Simulation summary

Task: estimate the DFT (PBE) result for TiPtS2Se2 [P2/m] (remark: doubtful: the gap is so narrow that the bands may be crossed or inverted).
Answer: calculated E$_{gap}$ 0.1 eV

Task: estimate the PBE0@PBE result for beta-Si3N4 [P63/m] (started as P63).
Answer: calculated E$_{gap}$ 6.4 eV
When Si3N4 (amorphous) is measured, the band gap is 5.0 eV (approximate value).

Q: What does PBE0@PBE give for Cs2Pb2Br3I3 [Cmmm] (-0.75% biaxial strain in the (010) plane)?
A: The calculated E$_{gap}$ is 2.4 eV.
When Cs2Pb2Br3I3 (alloy, Pnma) is measured, the band gap is 2.17 eV (film, 295 K, optical absorption).

Q: What does PBE0 give for tetragonal K$_{2}$SnCl$_{6}$ [P4/mnc, No. 128]?
A: The calculated E$_{gap}$ is 4.7 eV.

Task: estimate the DFT (r2SCAN) result for RuOS [Pmn2$_{1}$, No. 31].
Answer: calculated E$_{gap}$ 1.7 eV

Task: estimate the GW (G₀W₀@PBEsol) result for GaAl$_{3}$N$_{4}$ [P-43m, No. 215].
Answer: calculated E$_{gap}$ 4.8 eV
Experimentally, Al0.75Ga0.25N (alloy, wurtzite, P63mc) has a band gap of 5.25 eV (film, 300 K, deep-UV photoluminescence).

Q: What does HSE06@PBE give for Mg$_{2}$PCl [R3m, No. 160] (biaxially strained by -1.2% in the (0001) plane)?
A: The calculated E$_{gap}$ is 1.0 eV.

Q: What does hybrid DFT (HSE06) give for SbTe [P6$_{3}$/mmc, No. 194] (initially wurtzite)?
A: The calculated E$_{gap}$ is 0.0 eV.